[LDA] cotunnite-type strontium dihydride [#62]: volume = 14 Å³ per atom [observed: volume 14.93 Å³/atom (293 K, diffraction)]
[HISS] ZrTiV2O8 [P1]: computed band gap = 3.5 eV
[GW (G₀W₀@PBEsol)] Bi4Rh4SSe3 [#146], +1.6% uniaxial deformation along [11-20], cell otherwise fixed: computed band gap = 0.6 eV
[HISS] As4Hg2SiSn [#82]: computed smallest direct gap = 0.448 eV, hole mass (harmonic mean over directions) = 0.075 m_e
[PBEsol] CuGaMg2S4 [#82]: elastic constant C33 = 88.18 GPa, elastic constant C44 = 36.22 GPa, Poisson's ratio (Hill average) = 0.344, longitudinal speed of sound in a polycrystal = 5.718 km/s, transverse speed of sound in a polycrystal = 2.790 km/s, elastic Debye temperature = 341.9 K
[PET-OMAD-S+D3(BJ) (machine-learned potential)] zirconium disulphide [#166], +1% biaxial strain parallel to (0001): lowest optical phonon at the zone centre (negative if imaginary) = 28.07 cm⁻¹
[B1WC] InN4ScY2 [#160]: computed smallest direct gap = 2.559 eV
[r²SCAN+SOC] Ir4MgY [#216]: volume = 17 Å³ per atom
[PET-MAD-S 1.6 (machine-learned potential)] NbPt2 [#71], -0.8% biaxial strain parallel to (001) (remark: without LO-TO splitting): highest zone-center phonon frequency = 197 cm⁻¹
[PBEsol] AgAlSiTe4 [#82] (remark: without LO-TO splitting): highest zone-center phonon frequency = 359 cm⁻¹
[OFR2] Ti6PdPt [Pm-3]: volume = 16 Å³ per atom
[HISS+SOC] Be2Zn [#227] (remark: without LO-TO splitting): highest zone-center phonon frequency = 770 cm⁻¹